Computed values

At the PBEsol level, the (11-20) surface of Mg2CuAl (P63/mmc) (10.9 Å film) shows a calculated band gap Eg of 0.00 eV.

According to HSE06, Hf6Co4SiGe5 (Cm) has a calculated band gap Eg of 0.00 eV.

At the HSE06 level, Sc2PBi(11-20) surface (P6_3/mmc) (t_film = 3.8 Å) shows a calculated band gap Eg of 1.40 eV.

According to HISS, the (100) surface of CaScTiPt2 (I-4m2) (13.1 Å film) has a calculated band gap Eg of 0.00 eV.

At the HSE06 level, TaRh2Al(100) surface (I4/mmm) (t_film = 4.0 Å) shows a calculated band gap Eg of 0.00 eV.

At the HSE12s level, TaVSi(001) surface (Pnma) (t_film = 3.9 Å) shows a calculated band gap Eg of 0.00 eV.

At the HSE06 level, AlB2PAs2(100) surface (Imm2) (t_film = 5.3 Å) shows a calculated band gap Eg of 0.19 eV.

According to PBEsol+DMFT, Mn2GaGe(100) surface (I4mm) (t_film = 4.1 Å) has a calculated band gap Eg of 0.00 eV.

At the HSE06 level, ordered Zr0.5Ti0.5O2(100) surface (P-42_1m) (t_film = 4.7 Å) shows a calculated band gap Eg of 5.28 eV. In the lab, bulk Zr0.5Ti0.5O2 (alloy, Pbcn) shows a band gap of 3.65 eV (diffuse reflectance at room temperature).

According to vdW-DF3-opt2, the (111) surface of WRh3 (Pm-3m) (11.0 Å film) has a calculated band gap Eg of 0.00 eV.

According to MN12-SX, Ga6NSb3As2 (Pm) has a calculated band gap Eg of 0.00 eV.

At the HSE06 level, Pd2AuBi4(10-11) surface (R-3m) (t_film = 7.8 Å) shows a calculated band gap Eg of 0.00 eV.